Simulation summary

Within GW (G0W0 from PBE), YGa2InN4 (space group P2/m, #10) is found to have a calculated direct gap Eg,dir of 0.643 eV. t-HfO2 was studied in SCAN, where its calculated direct gap Eg,dir equals 5.240 eV. Experiment gives HfO2 (monoclinic, P21/c) a smallest direct gap of 5.61 eV (powder, 300 K, diffuse reflectance). geikielite (MgTiO3) (space group R-3, #148) was studied in DFT-HSE06, where its calculated direct gap Eg,dir equals 5.263 eV. When it is measured, the band gap is 3.7 eV (geikielite). NaLaSn2O6 (space group Fm-3m) (at 10 GPa) was studied in r²SCAN0, where its calculated direct gap Eg,dir equals 5.537 eV. Within HSE06@PBE, cubic LaAlO3 (-2% equibiaxial strain in (111)) is found to have a calculated direct gap Eg,dir of 5.257 eV. In experiments on unstrained LaAlO3 (R-3c), the band gap is 5.6 eV (single crystal, optical measurement). Cu3TeS3Cl (space group R3m, #160) (-0.5% equibiaxial strain in (11-20)) was studied in HSEsol, where its calculated direct gap Eg,dir equals 1.881 eV. Within DFT-PBE, W2S3Te (space group Imm2, #44) is found to have a calculated direct gap Eg,dir of 0.625 eV. příbramite (CuSbSe2) was studied in HSE06+D3(BJ), where its calculated direct gap Eg,dir equals 1.313 eV. A two-dimensional (2D) nanosheet of In2Sb2STe5 (in the unit cell of Bi2Sb2STe5) was studied in HSE06@PBE, where its calculated direct gap Eg,dir equals 1.154 eV. GeHfO4 (space group P21/m, #11) was studied in DFT-PBEsol, where its calculated direct gap Eg,dir equals 4.187 eV. Within DFT-PBE, Hf3ZrO8 (space group Amm2, #38) (uniaxial strain ∥ [100]: +0.8%) is found to have a calculated direct gap Eg,dir of 4.462 eV. Ga4PAs3 (space group Amm2, #38) was studied in GW (G0W0 from PBE), where its calculated direct gap Eg,dir equals 1.558 eV. In the lab, Ga4PAs3 (alloy, F-43m) shows a band gap of 1.72 eV (film, photoluminescence).